Calculated properties

Compound	Symmetry	System	lab value	Functional	Remark	Result
ordered AlP₀.₇₅As₀.₂₅	I4̄2m, no. 121	-	-	r2SCAN	-	lowest optical-branch frequency at the BZ center (negative for an imaginary mode) 136.8 cm-1; isotropic average of the lattice thermal conductivity tensor at 300 K 50.82 W/(m K); 300 K lattice thermal conductivity (LTC) transverse to the c axis 52.15 W/(m K); κ_L along the c axis at 300 K 48.16 W/(m K); mean phonon thermal conductivity κ_ph at 300 K, excluding phonon-isotope scattering 50.82 W/(m K)
gamma-Ca2SiO4	Pnma	-	refractive index 1.642 (powder, at 589 nm, least principal value, petrographic microscope)	r2SCAN+D3(BJ)	-	lowest optical-branch frequency at the BZ center (negative for an imaginary mode) 73.80 cm-1; relative permittivity ε_r (electronic contribution, averaged over directions) 2.831; directionally averaged long-wavelength refractive index 1.683
Li₆S₂Se	I4/mmm, no. 139	+0.75% equibiaxial strain in (001)	-	r2SCAN	-	lowest optical-branch frequency at the BZ center (negative for an imaginary mode) 121.0 cm-1; relative permittivity ε_r (electronic contribution, averaged over directions) 3.751; directionally averaged long-wavelength refractive index 1.937; optical birefringence (extraordinary minus ordinary) -0.003
Sr₃TiAl₂O₉	P3̄m1, no. 164	+0.5% equibiaxial strain in (0001)	-	r2SCAN	-	lowest optical-branch frequency at the BZ center (negative for an imaginary mode) 131.4 cm-1
Ba₂Cu₂STeSe	Cm, no. 8	+1% equibiaxial strain in (001)	-	PBEsol	-	lowest optical-branch frequency at the BZ center (negative for an imaginary mode) 45.69 cm-1
AlAsO₄	P3₁21, no. 152	(0001) in-plane biaxial strain of +1.5%, no out-of-plane cell relaxation	-	r2SCAN	-	lowest optical-branch frequency at the BZ center (negative for an imaginary mode) 47.40 cm-1
TiMoRu₃Ni₃	P4mm, no. 99	-	-	PET-OMat-S (machine-learned potential)	-	lowest optical-branch frequency at the BZ center (negative for an imaginary mode) 128.5 cm-1
CsInRuH₆	P312, no. 149	-	-	r2SCAN+D3(BJ)-ATM	-	lowest optical-branch frequency at the BZ center (negative for an imaginary mode) 37.25 cm-1; relative permittivity ε_r (electronic contribution, averaged over directions) 4.236; directionally averaged long-wavelength refractive index 2.058; optical birefringence (extraordinary minus ordinary) -0.356
TaCoAl	Imma, no. 74	-	-	HSE06	-	lowest optical-branch frequency at the BZ center (negative for an imaginary mode) 54.46 cm-1
BiAlPAs	P-4m2	on the lattice of TlAlPAs	-	LDA	-	lowest optical-branch frequency at the BZ center (negative for an imaginary mode) -86.26 cm-1
La2MnO4	I4/mmm	-	-	r2SCAN	not the ground state	lowest optical-branch frequency at the BZ center (negative for an imaginary mode) 122.8 cm-1
K₂HfH₆	P6̄2m, no. 189	+0.5% equibiaxial strain in (0001)	-	PBEsol	-	lowest optical-branch frequency at the BZ center (negative for an imaginary mode) 83.33 cm-1; relative permittivity ε_r (electronic contribution, averaged over directions) 3.845; directionally averaged long-wavelength refractive index 1.961; optical birefringence (extraordinary minus ordinary) 0.185
Cs₂Rb₂OAt₂	I4/mmm, no. 139	-	-	PBE0	-	lowest optical-branch frequency at the BZ center (negative for an imaginary mode) 27.31 cm-1
ordered Sn₀.₅Ge₀.₅S₀.₅Te₀.₂₅Se₀.₂₅	Pm, no. 6	-	-	rVV10	-	lowest optical-branch frequency at the BZ center (negative for an imaginary mode) 21.44 cm-1
ZnAlPTe	R3m	-	-	r2SCAN	-	lowest optical-branch frequency at the BZ center (negative for an imaginary mode) 73.46 cm-1; isotropic average of the lattice thermal conductivity tensor at 300 K 22.74 W/(m K); 300 K lattice thermal conductivity (LTC) transverse to the c axis 25.66 W/(m K); κ_L along the c axis at 300 K 16.90 W/(m K); mean phonon thermal conductivity κ_ph at 300 K, excluding phonon-isotope scattering 24.40 W/(m K)
CaAlGa3O7	P1	+1% uniaxial strain along [010]	-	CHGNet 0.3.0 (machine-learned potential)	-	lowest optical-branch frequency at the BZ center (negative for an imaginary mode) 78.68 cm-1